DFT results

[DFT (r2SCAN)] YPO4 (P21/c), at 300 K: lattice thermal conductivity along the a axis = 3.9 W/m·K, lattice thermal conductivity along the b axis = 3.8 W/m·K, lattice thermal conductivity κl in the c direction = 3.7 W/m·K [measured: YPO4 (I41/amd): thermal conductivity = 12.02 W/(m K) (polycrystal, 98% dense, 293 K, from thermal diffusivity and specific heat)]
[DFT (r2SCAN)] Ca4OCl6 (P63mc), at 300 K: lattice thermal conductivity along the a axis = 0.96 W/m·K, lattice thermal conductivity along the b axis = 0.96 W/m·K, lattice thermal conductivity κl in the c direction = 1.1 W/m·K
[r²SCAN+rVV10] ThSe2 (Pnma), at 600 K: lattice thermal conductivity along the a axis = 0.95 W/m·K, lattice thermal conductivity along the b axis = 0.83 W/m·K, lattice thermal conductivity κl in the c direction = 0.84 W/m·K
[r²SCAN+U] CrSnSbO6 (P4_2nm), T/K = 600: lattice thermal conductivity = 15 W/m·K, kL (no isotope scattering) = 15 W/m·K, κ_lat (grain size 100 nm) = 8.9 W/m·K, phonon thermal diffusivity Dph = 4.4 mm²/s, volumetric heat capacity at constant volume = 3.35 MJ/(m³ K), heat-capacity-weighted phonon–phonon linewidth in per cent of frequency = 1.6
[r²SCAN+U] CaNi2O4 (P2/c), T/K = 300: lattice thermal conductivity along the a axis = 6.2 W/m·K, lattice thermal conductivity along the b axis = 9.2 W/m·K, lattice thermal conductivity κl in the c direction = 6.2 W/m·K
[r²SCAN+U] Sc3CrO6 (R-3), at 300 K: lattice thermal conductivity = 19 W/m·K, kL (no isotope scattering) = 19 W/m·K, κ_lat (grain size 100 nm) = 11 W/m·K, phonon thermal diffusivity Dph = 6.9 mm²/s, volumetric heat capacity at constant volume = 2.71 MJ/(m³ K), heat-capacity-weighted phonon–phonon linewidth in per cent of frequency = 0.95
[DFT (r2SCAN)] Nd2MgSnO6 (P2_1/c), T/K = 600: lattice thermal conductivity along the a axis = 2.8 W/m·K, lattice thermal conductivity along the b axis = 2.4 W/m·K, lattice thermal conductivity κl in the c direction = 2.7 W/m·K
[DFT (r2SCAN)] ZnP2 (Pna2_1), T/K = 600: lattice thermal conductivity along the a axis = 9.1 W/m·K, lattice thermal conductivity along the b axis = 9.2 W/m·K, lattice thermal conductivity κl in the c direction = 9.7 W/m·K
[r²SCAN+U] V2Si2O7 (P-1), at 600 K: lattice thermal conductivity = 4.0 W/m·K, kL (no isotope scattering) = 4.0 W/m·K, κ_lat (grain size 100 nm) = 3.3 W/m·K, phonon thermal diffusivity Dph = 1.2 mm²/s, volumetric heat capacity at constant volume = 3.35 MJ/(m³ K), heat-capacity-weighted phonon–phonon linewidth in per cent of frequency = 5.2
[r²SCAN+U] trirutile NiSb2O6, T/K = 600: lattice thermal conductivity along the a axis = 12 W/m·K, lattice thermal conductivity along the b axis = 12 W/m·K, lattice thermal conductivity κl in the c direction = 15 W/m·K
[r²SCAN+U] ZrVO4 (P2/c), T/K = 300: lattice thermal conductivity along the a axis = 9.6 W/m·K, lattice thermal conductivity along the b axis = 6.1 W/m·K, lattice thermal conductivity κl in the c direction = 10 W/m·K
[r²SCAN+U] La2Ni2O5 (C2/c), T/K = 300: lattice thermal conductivity = 2.9 W/m·K, kL (no isotope scattering) = 2.9 W/m·K, κ_lat (grain size 100 nm) = 2.3 W/m·K, phonon thermal diffusivity Dph = 1.1 mm²/s, volumetric heat capacity at constant volume = 2.67 MJ/(m³ K), heat-capacity-weighted phonon–phonon linewidth in per cent of frequency = 3.8
[DFT (r2SCAN)] Mg2Al4Si5O18 (Cccm), at 300 K: lattice thermal conductivity = 6.9 W/m·K, kL (no isotope scattering) = 6.9 W/m·K, κ_lat (grain size 100 nm) = 4.1 W/m·K, phonon thermal diffusivity Dph = 3.6 mm²/s, volumetric heat capacity at constant volume = 1.94 MJ/(m³ K), heat-capacity-weighted phonon–phonon linewidth in per cent of frequency = 1.4 [measured: thermal conductivity = 4 W/(m K) (cordierite, 298 to 573 K)]
[r²SCAN+U] Zn2MnSbO6 (P1), T/K = 300: lattice thermal conductivity along the a axis = 6.4 W/m·K, lattice thermal conductivity along the b axis = 5.7 W/m·K, lattice thermal conductivity κl in the c direction = 6.1 W/m·K
[r²SCAN+rVV10] Ga3AlSb4 (P-43m), T/K = 300: lattice thermal conductivity = 41 W/m·K, kL (no isotope scattering) = 42 W/m·K, κ_lat (grain size 100 nm) = 9.1 W/m·K, phonon thermal diffusivity Dph = 30 mm²/s, volumetric heat capacity at constant volume = 1.36 MJ/(m³ K), heat-capacity-weighted phonon–phonon linewidth in per cent of frequency = 0.46
[DFT (r2SCAN)] Y3AlO6 (Cmc21), at 600 K: lattice thermal conductivity = 2.9 W/m·K, kL (no isotope scattering) = 2.9 W/m·K, κ_lat (grain size 100 nm) = 2.4 W/m·K, phonon thermal diffusivity Dph = 0.98 mm²/s, volumetric heat capacity at constant volume = 2.94 MJ/(m³ K), heat-capacity-weighted phonon–phonon linewidth in per cent of frequency = 3.9
[DFT (r2SCAN)] AuSbO4 (Cc), T/K = 600: lattice thermal conductivity along the a axis = 3.5 W/m·K, lattice thermal conductivity along the b axis = 3.0 W/m·K, lattice thermal conductivity κl in the c direction = 5.7 W/m·K
[r²SCAN+rVV10] CaSnS2F (P4/nmm), T/K = 300 (remark: metallic, and in good metals electrons carry most of the heat; the lattice part leaves out scattering by electrons, so may be too high): lattice thermal conductivity = 4.3 W/m·K, kL (no isotope scattering) = 4.4 W/m·K, κ_lat (grain size 100 nm) = 3.5 W/m·K, phonon thermal diffusivity Dph = 2.3 mm²/s, volumetric heat capacity at constant volume = 1.91 MJ/(m³ K), heat-capacity-weighted phonon–phonon linewidth in per cent of frequency = 2.4
[r²SCAN+U] SrNi2V2O8 (I41cd), at 300 K: lattice thermal conductivity along the a axis = 1.8 W/m·K, lattice thermal conductivity along the b axis = 1.8 W/m·K, lattice thermal conductivity κl in the c direction = 2.6 W/m·K
[r²SCAN+rVV10] RbDyS2 (R-3m), T/K = 600: lattice thermal conductivity = 2.1 W/m·K, kL (no isotope scattering) = 2.1 W/m·K, κ_lat (grain size 100 nm) = 1.7 W/m·K, phonon thermal diffusivity Dph = 1.4 mm²/s, volumetric heat capacity at constant volume = 1.52 MJ/(m³ K), heat-capacity-weighted phonon–phonon linewidth in per cent of frequency = 3.7
[DFT (r2SCAN)] MgS (R3m), T/K = 600: lattice thermal conductivity = 13 W/m·K, kL (no isotope scattering) = 13 W/m·K, κ_lat (grain size 100 nm) = 9.0 W/m·K, phonon thermal diffusivity Dph = 7.4 mm²/s, volumetric heat capacity at constant volume = 1.76 MJ/(m³ K), heat-capacity-weighted phonon–phonon linewidth in per cent of frequency = 1.9
[DFT (r2SCAN)] CuIn5S8 (C2), T/K = 600: lattice thermal conductivity = 2.1 W/m·K, kL (no isotope scattering) = 2.2 W/m·K, κ_lat (grain size 100 nm) = 1.4 W/m·K, phonon thermal diffusivity Dph = 1.3 mm²/s, volumetric heat capacity at constant volume = 1.63 MJ/(m³ K), heat-capacity-weighted phonon–phonon linewidth in per cent of frequency = 4.0
[r²SCAN+U] YCoF5 (C2/c), at 300 K: lattice thermal conductivity = 2.9 W/m·K, kL (no isotope scattering) = 2.9 W/m·K, κ_lat (grain size 100 nm) = 2.6 W/m·K, phonon thermal diffusivity Dph = 1.2 mm²/s, volumetric heat capacity at constant volume = 2.44 MJ/(m³ K), heat-capacity-weighted phonon–phonon linewidth in per cent of frequency = 5.8
[DFT (r2SCAN)] Ba2SrY2Cu2PtO10 (C2/m), T/K = 300: lattice thermal conductivity along the a axis = 3.6 W/m·K, lattice thermal conductivity along the b axis = 4.4 W/m·K, lattice thermal conductivity κl in the c direction = 3.8 W/m·K